DFT results

| crystal | symmetry | system | theory | remark | ω_max(Γ) [cm-1] | expt. |
|---|---|---|---|---|---|---|
| orthorhombic TaPb2ScO6 | Amm2 | - | PET-OMAD-S (machine-learned potential) | without LO-TO splitting | 727 | TaPb2ScO6 (Fm-3m): highest zone-centre phonon 823 cm⁻¹ (single crystal, Raman scattering) |
| tetragonal BeRb2O2 | I4/mmm | - | MACE-MPA-0 (machine-learned potential) | without LO-TO splitting | 1400 | - |
| rhombohedral AlIn2ScN4 | R-3m | - | vdW-DF-cx | without LO-TO splitting | 630 | - |
| tetragonal In4Ag2Y | P4/mmm | - | DFT (PBEsol) | without LO-TO splitting | 185 | - |
| VSn3 | I4/mmm | - | HISS | without LO-TO splitting | 143 | - |
| Mg3Hf4Zr2 | P-1 | - | DFT (PBEsol) | without LO-TO splitting | 244 | - |
| Zr2CSi | Pmc21 | - | PET-MAD-S 1.6 (machine-learned potential) | without LO-TO splitting | 468 | - |
| monoclinic CsC2O2 | C2/m | -2.4% axial strain in the [010] direction | DFT (PBEsol) | without LO-TO splitting | 1775 | - |
| orthorhombic AuLaSe2 | Pnnm | (010) biaxial strain, ε = -4.5% | DFT (PBEsol) | without LO-TO splitting | 230 | - |
| Li2InScSe3S | P1 | - | DFT (PBEsol) | without LO-TO splitting | 348 | - |
| CrSbF6 | R-3 | - | r2SCAN meta-GGA | without LO-TO splitting | 565 | - |
| orthorhombic AlAg4 | Cmmm | - | DFT (PBEsol) | without LO-TO splitting | 289 | - |